compound  symmetry  system  observed  theory  average volume per atom [Å³/atom]
triclinic C2H8ClN5O  P-1, triclinic  pressurized to 6 GPa  C2H8ClN5O (P-1) at ambient pressure: volume 9.67 Å³/atom (120 K, diffraction)  HSE06+D3  8